First-principles data

When Ni2Si (space group Pnma) is calculated with vdW-DF3-opt2, the cell parameter a is 4.998 Å, the lattice parameter b is 3.716 Å and the unit-cell parameter c is 7.029 Å. In the lab, it shows a = 5.009 Å (powder, X-ray diffraction, on the paper's own axes).

We ran G0W0 from HSE06 with spin-orbit coupling on tetragonal CuFeS2 (space group I-42d, tetragonal) (structure from r2SCAN relaxation) and found that its calculated VBM–CBM gap is 1.22 eV. When it is measured, the band gap is 0.53 eV.

We ran HSE06+D3 on B6P (space group R-3m) and found that its calculated minimum direct band gap is 3.49 eV.

We ran r2SCAN0 on BaSnS2 (space group P21/c) (on the r2SCAN+rVV10 structure) and found that its calculated minimum direct band gap is 3.39 eV. Experimentally, it has a band gap of 2.4 eV (monoclinic).

When 2H-MoSe2 is calculated with vdW-DF3-opt2, the single-crystal elastic constant C33 is 52.9 GPa, the single-crystal elastic constant C44 is 17.8 GPa and the single-crystal elastic constant C66 is 68.5 GPa. As measured, it has a C33 of 54.9 GPa (femtosecond pump-probe), a C44 of 17.75 GPa (Raman spectroscopy) and a C66 of 71 GPa (single crystal, micro-Brillouin light scattering).

When monoclinic Li3NiCoMnO6 (space group C2, monoclinic) is calculated with r2SCAN+D3 (remark: the highest polar mode's), the TO phonon frequency at Γ is 616 cm^-1.

We ran LDA on pyrite-type PtSb2 and found that its cell parameter a is 6.421 Å. In experiments on PtSb2 (Pa-3), a = 6.43 Å (cubic).

When orthorhombic TlPbI3 (space group Cmcm, orthorhombic) is calculated with r2SCANh, the calculated VBM–CBM gap is 3.00 eV. In experiments on it, the band gap is 2.3 eV (indirect).

When alpha-CsCl (space group Pm-3m, cubic) is calculated with MS2, the TO phonon frequency at Γ is 89.0 cm^-1. In experiments on it, the zone-centre TO phonon is 101 cm⁻¹ (table mostly at 300 K).

When A-La2O3 is calculated with PBEsol, the G (polycrystalline average) is 43.8 GPa, the tensile modulus (isotropic) is 118 GPa, the isotropic Poisson's ratio is 0.341, the single-crystal elastic constant C11 is 216 GPa, the single-crystal elastic constant C12 is 131 GPa and the single-crystal elastic constant C13 is 86.5 GPa.

When orthorhombic RbY(TeO3)2 (space group Pnma, orthorhombic) is calculated with PBE, the volume is 19.6 Å^3/atom. Experimentally, it has a volume of 17.90 Å³/atom (298 K, diffraction).

We ran vdW-DF2 on zinc-blende GaP (space group F-43m, cubic) (remark: without LO-TO splitting) and found that its top zone-centre optical mode is 320 cm^-1. In experiments on it, the highest zone-centre phonon is 364.8 cm⁻¹ (far-infrared ellipsometry).